Computed values

PBE+D3(BJ) gives WS3 in No. 129 (under an applied pressure of 4.5 GPa) a volume of 25.0 Å³ per atom. PBEsol gives MgIn in No. 221 a volume of 22.5 Å³ per atom. As measured, MgIn (P4/mmm) has a volume of 23.03 Å³/atom (diffraction). PBE gives ordered Mg2Si0.5Ge0.5 in No. 166 a volume of 21.7 Å³ per atom. PET-MAD-S 1.6 (machine-learned potential) predicts that TaTiAl6 in No. 187 has a volume of 15.6 Å³ per atom. PET-MAD-S 1.6+D3(BJ) (machine-learned potential) gives γ-LiAlO2 a volume of 10.2 Å³ per atom. When it is measured, the volume is 10.43 Å³/atom (345 K, diffraction). AM05 gives ordered PbS0.2Te0.8 in No. 139 (under biaxial strain of +1% in the (001) plane) a volume of 33.4 Å³ per atom. MACE-MPA-0 (machine-learned potential) predicts that NaLaZr2O6 in No. 121 has a volume of 14.0 Å³ per atom. r2SCAN predicts that ErS in No. 225 (remark: not the ground state) has a volume of 21.1 Å³ per atom. In experiments on it, the volume is 20.15 Å³/atom (diffraction).